Simulation summary

BaS5SnSr3 (Cm, monoclinic) / r2SCAN / strong-absorption edge at α = 10 × 10⁴ cm⁻¹: 1.860 eV / refractive index at a wavelength of 193 nm: 1.980 / k (193 nm): 1.252
In8P5Sb3 (Cm), neutral Sb-on-P antisite (site 1 of 5), 32-atom cell, from the pure elements / WC (remark: doubtful: it includes the strain energy of another functional's geometry) / defect formation enthalpy ΔH_f: 0.45 eV
Ni3Pd2 (R-3m, rhombohedral), (10-11) surface, 6.8 Å thick film / vdW-DF2 / N(E) within ~0.2 eV of E_F: 1.666 states/eV per atom / spin polarisation in the vicinity of the Fermi level: -56.83 % / maximum site-projected spin moment: 0.756 μB
AlCoPtTi (R3m, rhombohedral), neutral Ti vacancy, 32-atom supercell / PBEsol+DMFT / largest persistent d-electron local moment in the paramagnet: 1.103 μB / maximum short-time (τ = 0) d-shell moment: 1.629 μB
InCrO3 (Pnma), (100) surface, 5.4 Å film / r2SCAN+rVV10 (remark: not the ground state) / electron affinity: 4.72 eV
SbSiTi (P4/nmm, tetragonal), (100) surface, 5.4 Å thick film / HSE06 / calculated energy gap: 0.00 eV
RuSe8Ta3 (Cm, monoclinic) / HSE06 / N(E) within ~0.4 eV of E_F: 0.344 states/eV per atom
matlockite-type BaClF (P4/nmm, tetragonal), (100) surface, 6.5 Å thick film / r2SCAN / average nearest-neighbour interatomic distance: 2.738 angstrom / slab thickness between the outermost nuclei: 4.497 angstrom / smallest interatomic separation: 2.505 angstrom
GaInMg6Zn (P-62c, hexagonal) / SevenNet-0 (machine-learned potential) / E_f: -0.09 eV/atom
hexagonal tungsten trioxide (P6/mmm, hexagonal) / r2SCAN / a-axis lattice constant: 7.404 angstrom / cell parameter along the c axis: 3.808 angstrom / theoretical density: 6.388 g/cc / average nearest-neighbour interatomic distance: 1.906 angstrom / mean bond length at the O site for 2-fold coordination: 1.906 angstrom; vs measured: a = 7.298, c = 3.899 Å (powder, diffraction); WO3 (P21/c): density = 7.16 g/cm³ (specific gravity)
Nb8Ta (I4/mmm, tetragonal), (100) surface, 14.7 Å thick film / r2SCAN+SOC / N(E) within ~0.2 eV of E_F: 1.077 states/eV per atom
In2Te3 (indium(III) telluride) (R-3c, rhombohedral), (10-11) surface, 9.2 Å thick film / PBEsol / electron affinity: 4.83 eV